As measured, Nb2CGe (P63/mmc) has a density of 7.7 g/cm³ (theoretical density from lattice parameters) and a = 3.232, c = 12.591 Å (293 K, powder XRD). Nb2CGe MAX phase was studied in r²SCAN, where its ρ_calc equals 7.816 g cm⁻³, its mean nearest-neighbor separation equals 2.338 Å, its cell parameter a equals 3.262 Å, its c-axis length equals 12.47 Å and its average nearest-neighbor distance at the 12-coordinate Ge site equals 2.989 Å.

rock-salt NbC (Fm-3m) (-4.5% biaxial strain in the (111) plane) was studied in r²SCAN, where its D(E) averaged from about 0.2 eV below to about 0.2 eV above E_F equals 0.336 states/eV per atom, its average band velocity magnitude at E_F equals 8.662 10⁵ m/s, its E_strained − E_unstrained equals 94.96 meV/atom and its direction-averaged in-plane stress σ_ip (positive for tension) equals -31.84 GPa.

Within LDA, trigonal Ti3Nb3C4 (#156) is found to have a ρ_calc of 6.383 g cm⁻³, a mean nearest-neighbor separation of 2.107 Å, a cell parameter a of 3.065 Å, a c-axis length of 15.04 Å and an average first-shell bond length around the Nb site of 2.167 Å.

Within HSE06@PBE, TaNbO5 (P2/m) (+2.25% biaxial strain in the (001) plane) is found to have a computed direct band gap of 4.433 eV.

Within PBE+D3, HgSnCO (R3m) (+5.4% shear strain between [1-100] and [0001]) is found to have a lowest zone-center optical phonon frequency (negative if imaginary) of 34.02 cm-1.

MnCdC2O6 (R-3) was studied in optB88-vdW+U, where its net spin moment equals 0.50 Bohr magnetons per atom.

trigonal TaSiC2 (#156) was studied in LDA (remark: doubtful: it includes the strain energy of another functional's geometry), where its E_f equals 0.02 eV per atom.

trigonal Mg5HgS3Te3 (#156) was studied in LDA, where its E_f equals -0.94 eV per atom.

Within WC, tetragonal ordered Hf0.2Zr0.8N (#87) (remark: doubtful: it includes the strain energy of another functional's geometry) is found to have an E_f of -1.95 eV per atom.

Hg2Zn3S3Se2 (R3m) was studied in Stillinger-Weber (force field), where its C44 equals 22.00 GPa.

Within optB88-vdW, tetragonal PtCd2Zn (#123) (uniaxial ε_[001] = +2%, ε_⊥ = 0) is found to have a D(E) averaged from about 0.2 eV below to about 0.2 eV above E_F of 0.376 states/eV per atom, an average band velocity magnitude at E_F of 9.351 10⁵ m/s and an applied uniaxial stress (σ > 0 for tension) of 2.724 GPa.

In experiments on SrTiO3 (Pm-3m), the smallest direct gap is 3.75 eV (perovskite, ellipsometry). Within GW (G0W0 from LDA), cubic strontium titanate is found to have a computed direct band gap of 3.678 eV.

Within PBEsol+D3(BJ), gamma-triphosphorus pentanitride (ε_biax = -2.4% in the (001) plane) is found to have a m_e* of 1.10 m₀.

trigonal ScIn3Al2N6 (#156) (+1.5% [0001] uniaxial strain) was studied in LDA, where its computed direct band gap equals 0.751 eV.

tetragonal LuSi2NbO8 (#119) was studied in PBE, where its static relative permittivity equals 15.0.

Within PBE, trigonal InBNP (#156) (at 5 gigapascals) is found to have a lowest zone-center optical phonon frequency (negative if imaginary) of 125.9 cm-1.